## Ba2HfZrO6 (Fm-3m, No. 225), +3% uniaxial strain along [110]
PBE results
calculated density: 6.972 g/cm^3
average nearest-neighbor distance: 2.277 angstrom
shortest Hf–neighbor distance in the first coordination shell: 2.089 angstrom
maximum distance from Hf to its first-shell neighbors: 2.121 angstrom
average transverse strain: -0.693 %

## W3MoSe8 (Pmm2, No. 25), +4.5% biaxial strain in the (010) plane, other dimensions held
GFN1-xTB (tight binding) results
calculated E_gap: 0.71 eV

## Ba5Ge3H (I4/mcm, No. 140)
PBE+D3(BJ) results
volume per atom: 33.7 A^3/atom

## Zr4Sn2CN (P-3m1, No. 164)
PET-OMat-S (machine-learned potential) results
bulk modulus B0: 129 GPa

## CuAu-ordered Ga2AsSb, +1.2% biaxial strain in the (001) plane
MACE-MPA-0 (machine-learned potential) results
lowest optical phonon frequency at Γ (imaginary shown as negative): 65.21 1/cm

## Cu2SSe (P3m1), -1% uniaxial strain along [11-20]
LDA results
D(E) averaged from about 0.4 eV below to about 0.4 eV above EF: 0.328 states/eV per atom

## Rh2CuAl2 (P3m1, No. 156)
MACE-MPA-0 (machine-learned potential) results
elastic modulus C44: 21.30 GPa
Poisson's ratio from the Hill-averaged bulk and shear moduli: 0.384
polycrystalline longitudinal sound velocity: 5.220 km/s
polycrystalline shear wave velocity: 2.268 km/s
ΘD (elastic): 306.9 K

## SiTiN (Pmn2_1, No. 31)
LAK results
net spin moment: 0.32 μB per atom

## AlB2N3 (P6_3/mmc, No. 194)
HSE06 results
calculated E_gap: 3.65 eV

## Li2AgAl (Fm-3m, No. 225)
LDA results
bulk modulus B0: 56 GPa

## ScBN2 (Pmm2, No. 25)
r2SCAN+rVV10 results
calculated E_gap: 0.61 eV

## bcc potassium metal
PBE results
volume per atom: 73.7 A^3/atom
expt.: volume = 72.23 Å³/atom (78 K, diffraction)

## GeSb2Se4 (R3m, No. 160)
PBEsol results
remark: doubtful: it includes the strain energy of another functional's geometry
E − E(I-4m2): -94.19 meV atom⁻¹

## CuGaAsCl (I212121), at 2 GPa
PBE results
unit cell dimension a: 5.708 angstrom
b-axis length: 5.877 angstrom
unit cell dimension c: 10.51 angstrom
calculated density: 4.590 g/cm^3
average nearest-neighbor distance: 2.383 angstrom
shortest As–neighbor distance in the first coordination shell: 2.329 angstrom

## Ti2N2S (Cmc2_1, No. 36)
HSE06 results
calculated E_gap: 2.24 eV

## MnFeNi6 (P4/mmm, No. 123)
r2SCAN results
D(E) averaged from about 0.2 eV below to about 0.2 eV above EF: 0.452 states/eV per atom
electron spin polarization in an energy window around EF: -39.72 %
maximum site-projected spin moment: 3.522 μB